Compound  Symmetry  Functional  Result  observed
hexagonal AlV3Nb2  P63/mmc, hexagonal  r2SCAN  bulk modulus 179 GPa  -
hexagonal NiBaNaH3  P63/mmc, hexagonal  r2SCAN + SOC  r2SCAN gap with the coupling 1.27 eV  -
orthorhombic Ga3AuSc4  Pmm2, orthorhombic  r2SCAN  electrons per atom (filled shells, Ga 4p) 2.6; band centre from the Fermi level (filled shells, Ga 4p) -2.38 eV  -
orthorhombic Pd5Pu  Cmmm, orthorhombic  r2SCAN  states at Fermi level with spin-orbit coupling 0.42 per eV per atom  -
monoclinic GaTl3K2Br6  C2/m, monoclinic  r2SCAN+rVV10  calculated least direct gap 2.66 eV; calculated band gap with spin-orbit coupling 2.50 eV  -
monoclinic In2Mg3Cl8  C2/m, monoclinic  r2SCAN+rVV10 shifted to the HSE06 gap  onset of direct absorption at 1 per μm 4.56 eV; calculated onset above band gap 0.21 eV; onset of direct absorption at 10 per μm 4.59 eV; direct absorption at 589 nm 0.00 per μm; efficiency of an ideal solar cell 0.5 μm thick by direct absorption 0.0 %  -
antiperovskite CuCo3N  -  r2SCAN  volume 10 Å³/atom  -
monoclinic ZrNaRbS3  C2/c, monoclinic  r2SCAN+rVV10  quadrupole coupling size (Na) 0.727 MHz; highest NQR line (Na) 0.389 MHz; field gradient Vzz (Zr) -2.70 ×10²¹ V/m²; field gradient's asymmetry (Zr) 0.97; quadrupole coupling size (Zr) 11.5 MHz; highest NQR line (Zr) 3.06 MHz  -
rhombohedral HfLi2TeO6  R3, rhombohedral  r2SCAN + SOC  r2SCAN gap with the coupling 3.96 eV  band gap 3.98 eV (powder)
YMoN3  C2/c  r2SCAN  electrons per atom (filled shells, Y 4d) 1.3; band centre from the valence band top (filled shells, Y 4d) -2.32 eV; electrons per atom (filled shells, Mo 4d) 3.8; band centre from the valence band top (filled shells, Mo 4d) -3.60 eV; electrons per atom (filled shells, N 2p) 4.0; band centre from the valence band top (filled shells, N 2p) -2.19 eV  -
tetragonal La3O4Te  P4/mmm, tetragonal  r2SCAN  states at the Fermi level 0.33 per eV per atom  -
spinel Rh2MnO4  -  r2SCAN+U  largest spin moment within a sphere 4.04 μB  -
triclinic C14H4N4F6  P-1, triclinic  r2SCAN+rVV10 shifted to the HSE06 gap  refractive index at long wavelengths 1.84; electronic permittivity 3.38; refractive index at 589 nm 1.92; birefringence at long wavelengths 0.631; birefringence at 589 nm 0.755; Abbe number 12  -
Cs(C2HO4)(C2H2O4)·2H2O  P-1  r2SCAN+rVV10  elastic constant (C44) 16.3 GPa; elastic constant (C55) 5.9 GPa; elastic constant (C66) 9.8 GPa; elastic constant (C14) -1.5 GPa; elastic constant (C15) 0.1 GPa; elastic constant (C16) 6.0 GPa  -
tetragonal Hf3Y2Ge4  P41212, tetragonal  r2SCAN  nearest neighbours (Hf–Ge) 2.70 Å; nearest neighbours (Y–Ge) 2.89 Å  -
tetragonal Ga3Ni12Fe  P4/mmm, tetragonal  r2SCAN  shear modulus 97.5 GPa; Young's modulus 253 GPa; Poisson ratio 0.29; density 9.13 g/cm³; hydrostatic bulk modulus 205 GPa; universal anisotropy index 0.96  -
YCoSi  I4/mmm  r2SCAN  volume 18 Å³/atom  -
tetragonal Ga3RhNi12  P4/mmm, tetragonal  r2SCAN  formation energy -0.2 eV/atom  -
rhombohedral Co6Fe  R-3m, rhombohedral  r2SCAN  site moments (Fe) 2.96 μB  -
CdP2  P21/c  r2SCAN  calculated least direct gap 0.73 eV  CdP2 (P43212): band gap 2.02 eV (single crystal, 293 K)
CaCu3Ge  Cmcm  r2SCAN  permittivity at 633 nm (ε1) -11; permittivity at 633 nm (ε2) 15  -
cubic RhNaRb2F6  Fm-3m, cubic  r2SCAN  field gradient Vzz (Rb) 0.00 ×10²¹ V/m²; field gradient Vzz (Na) 0.00 ×10²¹ V/m²; field gradient Vzz (Rh) 0.00 ×10²¹ V/m²; field gradient Vzz (F) 14.3 ×10²¹ V/m²; field gradient's asymmetry (F) 0.00  -
tetragonal VLuO4  P4/nbm, tetragonal  HSE06  calculated least direct gap 3.66 eV; calculated band gap with spin-orbit coupling 3.63 eV  VLuO4 (I41/amd): band gap 3.8 eV (single crystal), band gap 3.87 eV (luminescence excitation spectra)
orthorhombic IrW5Ta6  Immm, orthorhombic  r2SCAN  elastic constant (C11) 412 GPa; elastic constant (C12) 180 GPa; elastic constant (C13) 207 GPa; elastic constant (C22) 440 GPa; elastic constant (C23) 179 GPa; elastic constant (C33) 418 GPa  -
PrAuSn  P63mc  r2SCAN  shear modulus 41.8 GPa; Young's modulus 107 GPa; Poisson ratio 0.28; density 9.92 g/cm³; hydrostatic bulk modulus 77.3 GPa; universal anisotropy index 0.35  -
tetragonal Pd4SrSi4  I4/m, tetragonal  r2SCAN  states at the Fermi level 0.14 per eV per atom  -
orthorhombic VCrO5  Pnma, orthorhombic  HSE06  calculated band gap 2.3 eV  -
orthorhombic NiNbTeSe  Pmna, orthorhombic  r2SCAN+rVV10  plasma frequency 1.88 eV; rms Fermi velocity 2.71 ×10⁵ m/s; resistivity times mean free path 40.3 ×10⁻¹⁶ Ω m²; lowest plasma frequency 1.25 eV; highest plasma frequency 2.70 eV; resistivity times mean free path along best axis 21.3 ×10⁻¹⁶ Ω m²  -
ErCo3B2  P6/mmm  r2SCAN  net moment without 4f moments 0.27 μB per formula unit; magnetisation without 4f moments 0.049 T; spin polarisation at Fermi level percent without 4f moments -5  -
monoclinic CdCu2GeTe3Se  Cm, monoclinic  r2SCAN+rVV10  shear modulus 22.9 GPa; Young's modulus 60.5 GPa; Poisson ratio 0.32; density 6.00 g/cm³; hydrostatic bulk modulus 57.1 GPa; universal anisotropy index 0.86  -
monoclinic UKBr5  C2/c, monoclinic  r2SCAN+U shifted to the HSE06 gap  refractive index at 589 nm (at 10° from c) 1.74; refractive index at 589 nm (along b) 1.80; refractive index at 589 nm (at 34° from a) 1.82  -
monoclinic AlFrSe2  C2/c, monoclinic  r2SCAN + SOC  valence spin splitting 0.00 meV; valence spin splitting coefficient α 0.00 eV Å; conduction spin splitting 0.00 meV; conduction spin splitting coefficient α 0.00 eV Å  -